Calculated properties

r²SCAN predicts that YMoSi (P4/nmm) (keeping the YMnSi lattice) has a calculated band gap of 0.00 eV.
PBEsol predicts that NaAgSc₂S₄ (C2/m) (at p = 1 GPa) has a unit-cell edge length a of 14.40 Å, a b lattice parameter of 3.660 Å, a lattice parameter c of 6.327 Å, a density ρ of 3.869 g/cm3, an average nearest-neighbor distance of 2.589 Å and an average of the 6 shortest interatomic distances from the Sc site of 2.565 Å.
PBE predicts that ZrTiO4 (Pmn21) (-1.5% biaxial strain in the (001) plane) has a unit-cell edge length a of 3.094 Å, a b lattice parameter of 9.397 Å, a lattice parameter c of 4.843 Å, a density ρ of 4.790 g/cm3, an average nearest-neighbor distance of 2.002 Å and a d_min(Ti–first shell) of 1.945 Å. When unstrained ZrTiO4 (orthorhombic, Pbcn) is measured, the density is 5.15 g/cm³ (theoretical density from unit cell).
r2SCAN+D3(BJ) predicts that Al₈Se₅S₃ (Cm) (remark: doubtful) has an electron effective mass of 0.50 m0.
LDA predicts that rock-salt ZnO (Fm-3m) (+0.5% biaxial strain in the (001) plane) has an E_strain of 0.344 meV atom⁻¹ and an average in-plane stress (tensile positive) of 1.206 GPa.
PBEsol predicts that CdZnS₂ (R3m) (under biaxial strain of -1.5% in the (101̄0) plane, other dimensions fixed) (remark: without LO-TO splitting) has a top zone-centre optical mode of 340 cm^-1.
LDA predicts that Zr₂Br₅Cl₃ (P1) (-1.2% biaxial strain parallel to (010)) has an electron effective mass of 2.64 m0.
HSE06 gives BaZnOSe (Pm) a calculated minimum direct band gap of 1.936 eV.
LAK predicts that Sr₂Pd₂In (C2/c) (+4.5% biaxial strain parallel to (100)) has a density of states N(E) averaged over approximately EF ± 0.2 eV of 0.420 states/eV per atom.
PET-OMat-S (machine-learned potential) predicts that Ag2SeP (R-3m) has a GH of 17.47 GPa, a modulus of elasticity (Hill average) of 49.22 GPa, an elastic constant C11 of 118.1 GPa, an elastic constant C12 of 70.08 GPa, an elastic constant C13 of 82.15 GPa and an elastic constant C33 of 104.8 GPa.
MACE-MPA-0 (machine-learned potential) predicts that HfTi3S4O4 (Cmmm) has a V/N of 15.3 Å3/atom.
PBEsol predicts that GeO₂ (Pccn) (under biaxial strain of +4.5% in the (001) plane, other dimensions fixed) has a harmonic mean of the directional hole effective masses of 2.852 m0, an E_strain of 35.98 meV atom⁻¹ and an average in-plane stress (tensile positive) of 7.769 GPa.
PBE predicts that MgCd₂Cu₃O₆ (P3m1) has a calculated band gap of 0.00 eV.
PBE predicts that MnFe (P4/mmm) (remark: doubtful) has a density of states N(E) averaged over approximately EF ± 0.2 eV of 1.568 states/eV per atom and an avg. Fermi velocity vF of 3.060 10⁵ m/s.
r2SCAN+rVV10 predicts that NiPdSi₂ (P2₁) (at p = 4 GPa) has a density of states at the Fermi energy of 0.237 states/eV per atom.
PBE+U predicts that CoRu2P2O10 (P21/c) has a maximum spin magnetic moment on a single atom of 2.720 μ_B.
Stillinger-Weber (force field) predicts that Hg₂STe (R3m) (remark: without LO-TO splitting) has a top zone-centre optical mode of 329 cm^-1.
PBEsol predicts that Sn₅Ge₆Si₃ (R3m) (-1% biaxial strain parallel to (0001)) has a unit-cell edge length a of 4.159 Å, a lattice parameter c of 72.29 Å, a density ρ of 5.122 g/cm3, an average nearest-neighbor distance of 2.503 Å, a d_min(Sn–first shell) of 2.563 Å and a maximum distance from Sn to its first-shell neighbors of 2.822 Å.
Stillinger-Weber (force field) predicts that Hg₂SeTe (P4̄m2) (-1.5% uniaxial deformation along [001]) (remark: without LO-TO splitting) has a top zone-centre optical mode of 205 cm^-1.
PBE predicts that Mg₃Zn₂S₅ (Immm) (-3% uniaxial deformation along [010]) has a V/N of 17.3 Å3/atom.
PBE predicts that CsI (Fm-3m) (+3% biaxial strain in the (111) plane) has a V/N of 62.2 Å3/atom. In the lab, unstrained CsI (Pm-3m) shows a volume of 47.62 Å³/atom (diffraction).
PET-OMat-S+D3(BJ) (machine-learned potential) gives Ga₂S₂Te (I4₁md) (remark: without LO-TO splitting) a top zone-centre optical mode of 379 cm^-1.
PBE gives Z-phase NbCrN (-0.5% biaxial strain parallel to (001)) (remark: without LO-TO splitting) a top zone-centre optical mode of 563 cm^-1.
non-SCC DFTB+LJ (tight binding) predicts that a sheet of MoS2 (+1% uniaxial strain along a shortest lattice vector, other dimensions held) has a lowest zone-center optical phonon frequency (negative if imaginary) of 479.4 cm^-1.
HSEsol gives Cs₄PbCTe (R3m) a calculated minimum direct band gap of 1.792 eV.
PBEsol gives NaLaMn₂O₆ (P4/mmm) (+1.6% strain along [110], no Poisson relaxation) (remark: not the ground state) an average nearest-neighbor distance of 2.026 Å, a d_min(La–first shell) of 2.589 Å and a maximum distance from La to its first-shell neighbors of 2.691 Å.
PBE predicts that TaAl (P6̄m2) has a density of states N(E) averaged over approximately EF ± 0.2 eV of 0.487 states/eV per atom, an avg. Fermi velocity vF of 5.861 10⁵ m/s, a GH of 92.57 GPa, a modulus of elasticity (Hill average) of 231.6 GPa and a total energy with respect to the CuPt structure type of -117.2 meV atom⁻¹.
PET-OMat-S (machine-learned potential) predicts that cubic HfO₂ has a GH of 116.3 GPa, a modulus of elasticity (Hill average) of 301.6 GPa, an elastic constant C11 of 559.4 GPa, an elastic constant C12 of 91.23 GPa, an elastic constant C44 of 69.82 GPa and a Poisson's ratio (Voigt–Reuss–Hill average) of 0.297. In the lab, HfO2 (P21/c) shows a shear modulus of 109.2 GPa (powder, sonic resonance at room temperature) and a Young's modulus of 283.6 GPa (powder, sonic resonance at room temperature). In the lab, HfO2 (phase not stated) shows a Poisson's ratio of 0.25 (bulk value).
PET-OMat-S (machine-learned potential) gives GeSi₂ (P3m1) (-3% uniaxial deformation along [0001]) an E_strain of 9.663 meV atom⁻¹ and an axial stress under uniaxial loading (tensile positive) of -4.826 GPa.
PBE gives Sn5Ge3Si2 (Cm) an enthalpy of formation of 0.07 eV/atom.
PBE0 gives Ge₃Si₁₁ (R3m) (-0.5% uniaxial deformation along [0001]) a calculated band gap of 1.59 eV.
HSE06@PBE predicts that SnSi₇Ge₈ (Cm) (-1.2% biaxial strain parallel to (100)) has a calculated minimum direct band gap of 1.040 eV.